Calculated properties

formula	space group	system	theory	remark	average volume per atom [Å³/atom]	experiment
Ba2AlGa3Te8	P-42m	-	hybrid DFT (HSE06)	-	35.6	-
monoclinic Hf2ZrS2Se4	C2/m	-1% (001) biaxial strain	HSE06+D3(BJ)	-	22.7	-
cubic AuMgBi	F-43m	pressurized to 3 GPa	HSE03	-	23.6	-
triclinic POF	P1	-	SevenNet-0+D3(BJ) (machine-learned potential)	-	18.0	-
Au5Si	P-62m	-	SevenNet-l3i5 (machine-learned potential)	doubtful: it relaxed to a cell whose proportions differ from the given one's by over 8%	18.0	-
CdHg3TeSe3	Cm	-	DFT (r2SCAN)	-	30.8	-
B19 TiPt	Pmma	-	r²SCAN+D3(BJ)-ATM+SOC	-	15.3	TiPt (Pm-3m): volume = 16.26 Å³/atom (diffraction)
cubic RbTaF3	Pm-3m	-1.5% (001) biaxial strain	DFT (PBEsol)	-	15.5	-
triclinic ordered ReAs1.5P2.5	P1	-	GAM	-	16.9	-
Sn3SiO8	C2	-	DFT (PBEsol)	-	21.2	-
rhombohedral BaSrTe2O6	R-3	-	hybrid DFT (HSE06)	-	19.6	-
trigonal GaAl2N3	P3m1	-2% (0001) biaxial strain	DFT (r2SCAN)	-	10.4	-